First-principles data

Crystal	Symmetry	System	Theory	Result	experimental value
InP	-	at 4 GPa	WC	mean electron mass 0.06 electron masses	InP (zincblende, F-43m) at ambient pressure: electron mass 0.077 m_e (300 K)
ReAl2	P6_3/mmc, no. 194	-	DFT-PBEsol	energy of formation 0.31 eV per atom	-
defect chalcopyrite HgAl2Se4	-	-	DFT-PBEsol	shear modulus (Hill average) 20.21 GPa; Young's modulus (Hill average) 51.21 GPa; elastic constant C11 53.24 GPa; elastic constant C12 23.81 GPa; elastic constant C13 30.67 GPa	-
MgZnTe2	P3m1, no. 156	-	DFT-r2SCAN	energy of formation -0.79 eV per atom	-
cubic Mg2Si	-	+0.8% uniaxial strain along [111]	DFT-PBEsol	lattice constant a 6.335 Å; density 2.004 g/cm³; mean distance to the nearest neighbour 2.738 Å; shortest distance from Mg to its first shell of neighbours 2.738 Å; longest distance from Mg to its first shell of neighbours 2.757 Å; mean transverse strain -0.119 %	unstrained Mg2Si (Fm-3m): density 1.99 g/cm³ (300 K); unstrained Mg2Si (β, cubic, Fm-3m): a = 6.39 Å (precipitate phase in Al-Mg-Si alloys)
Rb2PtC2	P-3m1, no. 164	-	DFT-PBEsol	shear modulus (Hill average) 17.88 GPa; Young's modulus (Hill average) 46.71 GPa; elastic constant C11 38.21 GPa; elastic constant C12 18.37 GPa; elastic constant C13 9.88 GPa	-
Ga2PSb	P-4m2, no. 115	-	PBE0	calculated smallest direct gap 1.452 eV	-
AgAl	P2/m, no. 10	-	PET-MAD-S 1.6 (machine-learned potential)	volume 16.4 Å³ per atom	AgAl (R-3m): volume 17.18 Å³/atom (diffraction)